Calculated properties

compound & symmetry & system & theory & remark & net magnetic moment [μB per atom] & experiment \\
\hline
La$_{6}$GaFeO$_{2}$ & Fm$\bar{3}$m, cubic & - & PBEsol & not the ground state & 0.30 & - \\
Fe$_{2}$Sn$_{3}$Si & I4mm, tetragonal & - & AM05 & - & 0.41 & - \\
antiperovskite tetramanganese nitride & Pm$\bar{3}$m, cubic & ε_[001] = +0.5%, uniaxial & r²SCAN & - & 2.81 & unstrained Mn4N (Pm-3m): saturation moment per atom = 0.2 μB (0 K) \\
VRh & Pm-3m & - & PBEsol+SOC & - & 0.80 & - \\
RuCo$_{2}$Ni$_{2}$ & R$\bar{3}$m, rhombohedral & +1.6% equibiaxial strain in (0001) & r²SCAN & - & 1.05 & - \\
EuAgSeF & P4/nmm, tetragonal & ε_[110] = +3%, uniaxial & PBEsol+U & - & 1.75 & - \\
Ni4SnSiO8 & F-43m & at 4 GPa & r2SCAN+rVV10 & - & 0.57 & - \\
CrMoAu$_{10}$ & C2/m, monoclinic & - & PBEsol & doubtful & 0.25 & - \\
Ca$_{5}$VO$_{6}$ & C2/m, monoclinic & - & r2SCANh & not the ground state & 0.25 & - \\
FeCo$_{2}$Al$_{4}$ & I4/mmm, tetragonal & - & BEEF-vdW & - & 0.02 & - \\
MnRh$_{2}$In & R$\bar{3}$m, rhombohedral & - & AM05+SOC & - & 0.00 & - \\
MgNiO$_{2}$ & I4$_{1}$/amd, tetragonal & +2% equibiaxial strain in (001) & OFR2 & not the ground state & 0.50 & - \\
Fe2CoGe & P4/mmm & - & PBEsol & - & 1.27 & Fe2CoGe (F-43m): saturation moment per atom = 1.35 μB (polycrystal, 5 K, SQUID magnetometry at 5 T) \\
CaMo$_{2}$O$_{4}$ & I4$_{1}$/amd, tetragonal & ε_[100] = +1.2%, uniaxial & LAK & - & 0.00 & - \\
WCu$_{5}$ & R32, rhombohedral & - & PBEsol & - & 0.10 & - \\
CrMn$_{2}$Pt & P4/mmm, tetragonal & - & PBEsol+SOC & doubtful & 0.47 & - \\